DFT (r2SCAN) run on Mg4CoNi3Si4 (P-42m, no. 111) finished: net magnetic moment = 0.00 μB per atom
DFT (PBE) run on Gd3CuS5 (Cmc21) finished: formation energy = -1.75 eV per atom
r2SCAN+rVV10 run on Pb2PrI7 (P-1, no. 2) finished: volume = 45.0 Å³ per atom
r2SCAN+U run on Cs2Co2O5 (R32, no. 155) finished: calculated least direct gap = 1.73 eV
r2SCAN+U run on VCl3 (C2/c) finished: volume = 26.0 Å³ per atom [measured: VCl3 (R-3): volume 22.62 Å³/atom (diffraction)]
r2SCAN+U run on Sr10Mn7Re8O44 (R-3, no. 148) finished: density = 6.15 g/cm³, energy above competing phases = 34 meV/atom, states at Fermi level = 0.12 per eV per atom
evGW0 from r2SCAN run on Li2TiO3 (Fddd, no. 70) finished: least direct gap by evGW0 = 5.69 eV
DFT (r2SCAN) run on TiNi2Be (R-3m, no. 166) finished: volume = 11.2 Å³ per atom
DFT (r2SCAN) run on Na2O2 (Fddd, no. 70) finished: formation energy = -1.08 eV per atom [measured: Na2O2 (P-62m): formation enthalpy -510.9 kJ/mol (298 K)]
hybrid DFT (HSE06) run on RbGaH2 (Cmcm, no. 63) finished: volume = 20.5 Å³ per atom [measured: RbGaH2 (Pnma): volume 19.94 Å³/atom (298 K, diffraction)]
DFT (r2SCAN) run on CuPdO2 (Pmna, no. 53) finished: density = 7.25 g/cm³, cohesive energy = 4.13 eV/atom
r2SCAN+U run on NiFeOF3 (P21, no. 4) finished: density = 4.67 g/cm³, energy above competing phases = 27 meV/atom
DFT (r2SCAN) run on V2FeB6 (R-3m, no. 166) finished: calculated band gap = 0.00 eV
DFT (r2SCAN) run on CuTaS2 (R3m) finished: net magnetic moment = 0.00 μB per atom
DFT (r2SCAN) run on Na4FeO3 (Cm) finished: largest atomic moment = 3.08 μB, magnetisation = 0.00 T, lead of parallel spins over the best other order = -26 meV per magnetic atom
r2SCAN+rVV10 run on Rb4Si2Se3S3 (Cm) finished: volume = 30.9 Å³ per atom
DFT (r2SCAN) run on V2Be3B (Cmcm) finished: density = 4.34 g/cm³, energy above competing phases = 87 meV/atom, cohesive energy = 4.85 eV/atom, states at Fermi level = 0.53 per eV per atom
r2SCAN+U run on NaMgMoF6 (P-31c) finished: formation energy = -3.18 eV per atom
r2SCAN+rVV10 run on Ni2TeO6 (P-31m, no. 162) finished: calculated band gap = 0.00 eV
DFT (PBE) run on GeAs2O4F2 (P-1, no. 2) finished: formation energy = -1.61 eV per atom
DFT (PBEsol) run on RbNaZrF6 (P4/nmm, no. 129) finished: volume = 18.0 Å³ per atom
r2SCAN+rVV10 run on Mn2NiSn (F-43m) finished: net magnetic moment = 0.08 μB per atom [measured: Mn2NiSn (alloy, Fm-3m): saturation moment per atom 0.7 μB (3 K, SQUID M(H) extrapolated from 7 T to zero field)]
DFT (r2SCAN) run on Ni6AlP2 (P-62m, no. 189) finished: formation energy = -0.45 eV per atom
r2SCAN+rVV10 run on CoCl (Fm-3m, no. 225) finished: net magnetic moment = 0.00 μB per atom